{"formula": "anticotunnite lithium oxide", "case": "+1% [010] uniaxial strain, lateral dimensions fixed", "xc": "r2SCAN+D4", "energy relative to the unstrained cell [meV/atom]": 0.398, "uniaxial stress, positive in tension [GPa]": 1.681}
{"formula": "trigonal Cu₂TiAs₂", "sg": "P3̄m1", "xc": "SG4", "volume [Å³/atom]": 15.6}
{"formula": "monoclinic yttrium oxide", "sg": "C2/m", "case": "uniaxially strained by +1.5% along [100]", "xc": "SevenNet-0+D3(BJ) (machine-learned potential)", "volume [Å³/atom]": 13.9, "observed": "unstrained Y2O3 (Ia-3): volume = 14.90 Å³/atom (295 K, diffraction)"}
{"formula": "HfZrAu4Cu2Zn4", "sg": "C2/m", "xc": "SevenNet-l3i5 (machine-learned potential)", "remark": "doubtful: it relaxed to a cell whose proportions differ from the given one's by over 8%", "transverse speed of sound in a polycrystal [km/s]": 1.082, "elastic Debye temperature [K]": 143.1}
{"formula": "tetragonal Ta₂NbRu", "sg": "P4/mmm", "case": "(100)-plane biaxial strain: -2.25%, cell clamped out of plane", "xc": "LDA", "density of states within about 0.2 eV of the Fermi level [states/eV per atom]": 0.493, "mean Fermi velocity [10⁵ m/s]": 5.894, "energy relative to the unstrained cell [meV/atom]": 30.34, "mean in-plane stress, positive in tension [GPa]": -14.17}
{"formula": "Zr3NiN", "sg": "Cmcm", "xc": "r2SCAN", "density of states within about 0.2 eV of the Fermi level [states/eV per atom]": 0.492}
{"formula": "Sc3GeO", "sg": "Pm-3m", "xc": "MACE-MPA-0 (machine-learned potential)", "bulk modulus [GPa]": 88}
{"formula": "tetragonal Hf₂CrIn", "sg": "P4/mmm", "xc": "OFR2", "energy of formation [eV/atom]": -0.10}
{"formula": "diyttrium carbide electride", "sg": "R3̄m", "case": "+4.5% shear deformation between [112̄0] and [11̄00]", "xc": "HSE06", "density of states within about 0.2 eV of the Fermi level [states/eV per atom]": 0.553, "mean Fermi velocity [10⁵ m/s]": 2.396, "energy relative to the unstrained cell [meV/atom]": 8.513, "shear stress [GPa]": 2.619}
{"formula": "L21 ZrPd₂In", "xc": "HISS", "remark": "without LO-TO splitting", "top optical phonon [cm-1]": 172}
{"formula": "tetragonal AgLi₂AsS₄", "sg": "I4̄2m", "xc": "PET-OMAD-S (machine-learned potential)", "volume [Å³/atom]": 20.3}
{"formula": "orthorhombic CaMgS₂", "sg": "Cmcm", "xc": "HSE06", "lattice constant a [Å]": 4.074, "lattice constant b [Å]": 15.86, "lattice constant c [Å]": 5.521, "density [g/cm³]": 2.393, "mean distance to the nearest neighbour [Å]": 2.525, "mean distance from S to its 5 nearest neighbours [Å]": 2.699}
{"formula": "CaF2", "sg": "Fm-3m", "case": "+0.75% uniaxial strain along [110]", "xc": "r2SCAN", "energy relative to the unstrained cell [meV/atom]": 0.241, "uniaxial stress, positive in tension [GPa]": 0.767}
{"formula": "TiNb3Si8", "sg": "Cm", "xc": "PBEsol", "longitudinal speed of sound in a polycrystal [km/s]": 7.349, "transverse speed of sound in a polycrystal [km/s]": 4.202, "elastic Debye temperature [K]": 569.4}
{"formula": "SrMnGe", "sg": "P4/nmm", "xc": "WC", "net moment [μB/atom]": 0.72}
{"formula": "ScAg2Ga2", "sg": "I4/mmm", "xc": "mBEEF", "remark": "doubtful: it relaxed to a cell whose proportions differ from the given one's by over 8%", "density of states within about 0.2 eV of the Fermi level [states/eV per atom]": 0.578}
{"formula": "tetragonal RbAgMgCl₄", "sg": "I4mm", "case": "in the RbKMgCl₄ lattice", "xc": "r2SCAN", "lowest optical phonon at the zone centre (negative if imaginary) [cm⁻¹]": -66.76, "mean electronic relative permittivity": 2.818, "long-wavelength refractive index (mean over directions)": 1.679, "birefringence (extraordinary less ordinary index)": 0.042}
{"formula": "tetragonal ordered Cs₀.₂₅Rb₀.₅K₀.₂₅H", "sg": "P4/mmm", "case": "-1.5% biaxial strain parallel to (001)", "xc": "r2SCAN", "energy relative to the unstrained cell [meV/atom]": 1.234, "mean in-plane stress, positive in tension [GPa]": -0.494}
{"formula": "tetragonal BaTeSe₂", "sg": "P4mm", "case": "(001)-plane biaxial strain: +2%, cell clamped out of plane", "xc": "r2SCAN", "remark": "doubtful: the k-points may have missed a band edge, or a crossing of bands", "density of states within about 0.2 eV of the Fermi level [states/eV per atom]": 0.048}
{"formula": "IrRhCdIn", "sg": "F-43m", "xc": "OFR2", "volume [Å³/atom]": 16.3}
{"formula": "tetragonal Pb₅C₄Ge", "sg": "I4̄m2", "case": "+0.5% biaxial strain parallel to (001)", "xc": "PBEsol", "lowest optical phonon at the zone centre (negative if imaginary) [cm⁻¹]": 28.46}
{"formula": "rhombohedral ordered CdS₀.₆Se₀.₄", "sg": "R3m", "xc": "GW (G0W0@PBEsol)", "computed smallest direct gap [eV]": 1.337}
{"formula": "tetragonal CuAgB₂S₄", "sg": "I4̄", "case": "+2.4% biaxial strain parallel to (100)", "xc": "PBEsol", "energy relative to the unstrained cell [meV/atom]": 7.523, "mean in-plane stress, positive in tension [GPa]": 3.375}
{"formula": "CdScAu2Si2", "sg": "P-6m2", "xc": "RPA@r2SCAN", "energy of formation [eV/atom]": -0.35}
{"formula": "monoclinic Ta₂CrMn₂Co", "sg": "C2/m", "xc": "r2SCAN", "lattice constant a [Å]": 8.049, "lattice constant b [Å]": 4.735, "lattice constant c [Å]": 4.827, "density [g/cm³]": 12.50, "mean distance to the nearest neighbour [Å]": 2.482, "β of the conventional cell [°]": 122.7}
{"formula": "monoclinic Ga₂AlB₃N₂As₄", "sg": "Cm", "xc": "PBEsol", "density [g/cm³]": 5.040, "mean distance to the nearest neighbour [Å]": 1.915, "lattice constant a [Å]": 17.98, "lattice constant b [Å]": 3.404, "lattice constant c [Å]": 6.005, "β of the conventional cell [°]": 109.2}
{"formula": "tetragonal Fr₂CuBr₅", "sg": "P4/mmm", "xc": "r2SCAN", "energy of formation [eV/atom]": -1.25}
{"formula": "orthorhombic Na₂AgCl₃", "sg": "Immm", "case": "-2% biaxial strain parallel to (001)", "xc": "PBEsol", "remark": "without LO-TO splitting", "top optical phonon [cm-1]": 225}
{"formula": "tetragonal MgAl₂Se₄", "sg": "I4̄2m", "case": "+3% biaxial strain parallel to (001)", "xc": "r2SCAN", "lattice constant a [Å]": 5.626, "lattice constant c [Å]": 11.52, "density [g/cm³]": 3.590, "mean distance to the nearest neighbour [Å]": 2.454, "shortest distance from Mg to its first shell of neighbours [Å]": 2.575, "longest distance from Mg to its first shell of neighbours [Å]": 2.575}
{"formula": "rhombohedral Ca₂Ga₄SO₇", "sg": "R3m", "xc": "r2SCAN", "computed smallest direct gap [eV]": 2.664}
{"formula": "monoclinic K₂SnCd₂Te₄", "sg": "C2/m", "xc": "PBEsol", "energy of formation [eV/atom]": -0.60}
{"formula": "cubic ordered In₀.₇₅Ga₀.₂₅P", "sg": "P4̄3m", "xc": "PBEsol", "remark": "without LO-TO splitting", "top optical phonon [cm-1]": 328}